Simulation summary

Experiment gives Si (Fd-3m) a shear modulus of 66.2 GPa and a Young's modulus of 165 GPa (single crystal, whisker). hexagonal diamond Si was studied in PBE, where its VRH shear modulus G equals 61.23 GPa, its Young's modulus (Voigt–Reuss–Hill average) equals 149.3 GPa and its ΔE (vs. R3̄ phase) equals -148.2 meV per atom.
Within WC, C₄HfNbW₂ (space group Pmm2) is found to have a DOS near EF (about ±0.2 eV) of 0.617 states/eV per atom.
Within r2SCAN, Hf₂O₉Pb₃Sn (space group P4/mmm) (under 3 GPa) is found to have a unit-cell edge length a of 4.092 Å, a cell parameter along the c axis of 12.21 Å, a theoretical density of 10.08 g cm⁻³, a mean nearest-neighbour distance of 2.204 Å and an average Hf-site bond length (6 nearest neighbors) of 2.046 Å.
Within mBJ, rhombohedral perovskite HgO₃Ti (space group R3̄c) is found to have an average electron effective mass of 0.64 m_0.
Within r2SCAN, Ni₃Sb₂Sn₂ (space group C2/m) (uniaxial strain ∥ [001]: -1.5%) is found to have a DOS near EF (about ±0.2 eV) of 0.396 states/eV per atom, a strain energy Es of 1.471 meV per atom and a σ_uniaxial (tensile > 0) of -1.756 GPa.
SnSi5C2Ge4 (space group Cm) (+2.4% uniaxial strain along [100], other dimensions held) was studied in GFN1-xTB (tight binding), where its DOS near EF (about ±0.4 eV) equals 0.099 states/eV per atom, its strain energy Es equals 4.411 meV per atom and its σ_uniaxial (tensile > 0) equals 3.047 GPa.
Ba₂CuS₃ (space group P6̄) was studied in SevenNet-0 (machine-learned potential), where its volume equals 35.6 A^3/atom.
Within LDA, NTi (biaxial ε∥ = -3%, (001) plane) (remark: without LO-TO splitting) is found to have a top zone-centre optical mode of 651 cm-1.
GeSe₂Sn (space group Cmc2₁) (biaxial ε∥ = +1.6%, (100) plane) was studied in rev-vdW-DF2, where its volume equals 26.5 A^3/atom.
Within PBEsol, Ge₃N₈Si₂Sn (space group Pm) (+1.6% biaxial (001) strain at constant perpendicular cell length) is found to have a mean nearest-neighbour distance of 1.812 Å, a shortest Si–X distance (X in the first shell) of 1.751 Å and a first-shell Si bond distance (max.) of 1.830 Å.
An ultrathin sheet of Pt₃Se₈Sn was studied in WC, where its CBM depth below vacuum equals 4.55 eV.
Within PET-OMat-S (machine-learned potential), NiPd (space group P6̄m2) is found to have a compression modulus of 179 GPa.
ilmenite-type MnO₃Sn (sheared by +2.25% between the [112̄0] and [0001] axes) was studied in PBE+U (remark: not the ground state), where its net magnetization equals 1.00 μB/atom.
RuTi (space group Pm3̄m) (lattice parameters set to HfRu values) was studied in optB88-vdW, where its DOS near EF (about ±0.2 eV) equals 0.303 states/eV per atom, its average Fermi velocity equals 5.757 10⁵ m/s, its VRH shear modulus G equals 63.53 GPa, its Young's modulus (Voigt–Reuss–Hill average) equals 158.2 GPa, its c11 equals 241.2 GPa and its c12 equals 34.51 GPa.
beta-P₂W (uniaxial strain ∥ [010]: +1%) was studied in PBE, where its first-shell P bond distance (max.) equals 2.174 Å and its avg. transverse strain εT equals -0.235 %.
Within PBEsol, Zn2SeS (space group P63mc) (P3m1 order with 50% unlike pairs) is found to have a theoretical density of 4.825 g cm⁻³ and a mean nearest-neighbour distance of 2.353 Å.
Within MACE-MPA-0+D3(BJ) (machine-learned potential), GeO₈Zr₃ (space group C2/m) is found to have a formation energy per atom of -3.07 eV atom⁻¹.
CoNiSi₄ (space group R3̄m) (uniaxially strained by +2% along [112̄0], zero transverse strain) was studied in PBEsol, where its mean nearest-neighbour distance equals 2.288 Å, its shortest Si–X distance (X in the first shell) equals 2.253 Å and its first-shell Si bond distance (max.) equals 2.697 Å.
Within SevenNet-l3i5 (machine-learned potential), MoO₄Sn (space group Cmmm) (sheared by +2.4% between the [010] and [100] axes) is found to have a strain energy Es of 0.710 meV per atom and a shear stress of 0.767 GPa.
Within r2SCAN, CGe₄Si₄Zr (space group Imm2) is found to have a DOS near EF (about ±0.2 eV) of 0.198 states/eV per atom.
Within r2SCAN+rVV10, Li2PdAu (space group Fm-3m) is found to have a volume of 13.4 A^3/atom.
Within MACE-MPA-0 (machine-learned potential), LaLiO₇P₂ (space group I4̄m2) is found to have a volume of 10.9 A^3/atom.
Measurements on CuI (F-43m) find a bulk modulus of 36.6 GPa (powder, high-pressure neutron diffraction). wurtzite CuI (space group P63mc) was studied in SevenNet-l3i5 (machine-learned potential), where its compression modulus equals 41 GPa.
N₅Ti₄W (space group Immm) was studied in vdW-DF2, where its formation energy per atom equals -1.57 eV atom⁻¹.
Within PBE, LaIn3 (space group Pm-3m) (remark: doubtful) is found to have an average Fermi velocity of 5.896 10⁵ m/s.
Within PBEsol, CuPt-ordered GaInSb₂ (under 4 GPa) is found to have a volume of 29.4 A^3/atom.
Ni6Al7In2 (space group R3) (+1.2% uniaxial strain along [1-100]) was studied in PBE, where its avg. transverse strain εT equals -0.287 %.
Within AM05, an ultrathin sheet of InS (+2.4% uniaxial strain along the shortest lattice vector, other dimensions fixed) is found to have an ionisation energy of 6.23 eV.
Hf₂N₂S (space group P6₃/mmc) was studied in PBE, where its average electron effective mass equals 0.44 m_0.
AuInTe₂ (space group P6̄m2) was studied in PBE+D3(BJ), where its theoretical energy band gap equals 0.00 eV.
Sn3Ge2SiN8 (space group Pm) (-1% biaxial strain in the (001) plane) was studied in PBE0@PBE, where its theoretical energy band gap equals 3.08 eV.
Within LDA, Cl₂Cu₂Mg₃O₄ (space group I4/mmm) is found to have a theoretical energy band gap of 0.00 eV.